Calculated properties

Calculations on Ba2HfOS3 (No. 71) (-0.5% biaxial strain in the (001) plane) with HSE yield a calculated band gap E_g of 2.59 eV.
With HSE, we obtain for Mg2ZnHgSSe3 (Pm) an atomic volume of 25.3 Å3/atom.
With GFN1-xTB (tight binding), we obtain for SnGeSi4N8 (No. 82) an elastic modulus C13 of 126.8 GPa, an elastic modulus C33 of 217.4 GPa, an elastic modulus C44 of 88.35 GPa, a Poisson's ratio (Hill) of 0.310, a Vickers hardness (empirical model) of 10.72 GPa and an isotropic aggregate V_P of 7.651 km/s.
Calculations on FeSbSe (No. 14) (+1.2% biaxial strain in the (001) plane) with GGA-PBEsol yield a hole conductivity effective mass (directional harmonic mean) of 0.826 m₀, an elastic strain energy of 4.637 meV/atom and an avg. in-plane stress (+ = tension) of 3.529 GPa.
Calculations on PdNi7Ge4 (No. 164) with r²SCAN yield a calculated density of 9.351 g/cm³, an average nearest-neighbor distance of 2.388 Å, a unit cell dimension a of 3.998 Å, a unit cell dimension c of 10.36 Å and a ⟨d⟩ from the Pd site to its 14 NNs of 2.718 Å.
With optB88-vdW+SOC, we obtain for ZrMnIrSn (No. 216) (on the lattice of TiMnIrSn) a net magnetization of 0.00 μB per atom.
Calculations on Ag3P11 (No. 8) with r²SCANh yield an optical absorption threshold at 10 per micron of 2.409 eV, a spectral reflectance at 589 nm of 34.08 %, an index of refraction at 589 nm of 3.801, a k at 589 nm of 0.122, an index of refraction at 193 nm of 1.940 and a k at 193 nm of 2.306.
With HSE, we obtain for baddeleyite-type TiO2 (+3% uniaxial strain along [010]) a unit cell dimension a of 4.758 Å, a unit cell dimension b of 4.998 Å, a unit cell dimension c of 4.980 Å, a calculated density of 4.550 g/cm³, an average nearest-neighbor distance of 1.915 Å and a shortest bond length from O to its first coordination sphere of 1.880 Å. When unstrained TiO2 (akaogiite, P21/c) is measured, the density is 4.72 g/cm³.
Calculations on Ni2AgAl5 (Imm2) with BEEF-vdW yield an atomic volume of 14.5 Å3/atom.
Calculations on CdIr2Ga2 (No. 127) (on the lattice of MgIr2Ga2) with GGA-PBEsol yield a density of electronic states g(E) within roughly 0.2 eV on either side of the Fermi level of 0.255 states/eV per atom.
With rev-vdW-DF2, we obtain for Sr2TeI2 (P-3m1) an elastic modulus C13 of 10.47 GPa, an elastic modulus C33 of 20.57 GPa, an elastic modulus C44 of 7.48 GPa, a median optical transition energy of 5.771 eV and a Poisson's ratio (Hill) of 0.274.
Calculations on δ-WC (-2.4% uniaxial strain along [1-100]) with HSEsol yield a calculated band gap E_g of 0.00 eV. In experiments on unstrained WC (P-6m2), the band gap is 0 eV (a metal, no gap).
Calculations on Ti10Zn8GaGe (No. 139) with r²SCAN yield an atomic volume of 15.2 Å3/atom.
With HSE, we obtain for Mg3Hg2S3Te2 (No. 119) a calculated density of 4.959 g/cm³, an average nearest-neighbor distance of 2.575 Å, a unit cell dimension a of 4.325 Å, a unit cell dimension c of 29.55 Å and a ⟨d⟩ from the Mg site to its 4 NNs of 2.579 Å.
With rev-vdW-DF2, we obtain for BiFeO3 (P4mm) (+1.2% uniaxial strain along [110]) an atomic volume of 13.2 Å3/atom. Experimentally, unstrained BiFeO3 (R3c) has a volume of 12.46 Å³/atom (298 K, diffraction).
With TASK, we obtain for Rb4KNaLi2Te4 (No. 121) a calculated band gap E_g of 4.59 eV.